Computed values

## ordered WTe1.75S0.25 in Pm, monoclinic, (001)-plane biaxial strain: +1.5%
optB88-vdW results
density of states N(E) averaged over approximately E_F ± 0.4 eV: 0.297 states/eV per atom

## HfZrNb2Ga2 in I4mm, tetragonal
MS2 results
density of states N(E) averaged over approximately E_F ± 0.4 eV: 0.762 states/eV per atom

## SnGe2SeTe2 in Immm
optB88-vdW results
remark: doubtful: the gap is so narrow that the bands may be inverted
hole conductivity effective mass (directional harmonic mean): 0.040 mₑ

## Zr2Pt2GaAl in P-6m2
DFT-HSE06 results
remark: doubtful: it includes the strain energy of another functional's geometry
formation enthalpy: -1.08 eV per atom

## Pb2Zn2SeTe3 in P-4m2, tetragonal, under 1.5 GPa
DFT-PBEsol results
reflectance at 589 nm: 42.50 %
index of refraction at 589 nm: 3.985
imaginary refractive index (589 nm): 1.694
index of refraction at 193 nm: 1.333
imaginary refractive index (193 nm): 2.051

## Cs2U2O7 in C2/m, monoclinic, (001)-plane biaxial strain: +1.5%
B3PW91 results
calculated minimum direct band gap: 3.747 eV

## MoVSi in Pnma, orthorhombic
HSEsol+SOC results
calculated energy band gap: 0.00 eV

## Cr2Al in P-3m1, trigonal, ++− spin pattern
DFT-PBEsol results
V/N: 12.0 Å³/atom

## LiScHf2O6 in R3, rhombohedral
DFT (LDA) results
remark: doubtful: it includes the strain energy of another functional's geometry
formation enthalpy: -3.61 eV per atom

## K2TaCl6 in Fm-3m, cubic, (110)-plane biaxial strain: +1%
SevenNet-l3i5 (machine-learned potential) results
V/N: 29.9 Å³/atom
expt.: unstrained K2TaCl6 (Fm-3m): volume = 27.72 Å³/atom (293 K, diffraction)

## ZrNbSi2Bi2 in P4mm, tetragonal
DFT-r2SCAN results
density of states N(E) averaged over approximately E_F ± 0.2 eV: 0.307 states/eV per atom
Voigt–Reuss–Hill shear modulus: 77.49 GPa
Hill-averaged Young's modulus: 187.9 GPa
elastic modulus C11: 191.3 GPa
elastic modulus C12: 70.44 GPa
elastic modulus C13: 73.26 GPa

## BaZrV2O8 in P-3m1, trigonal
DFT-r2SCAN results
formation enthalpy: -3.12 eV per atom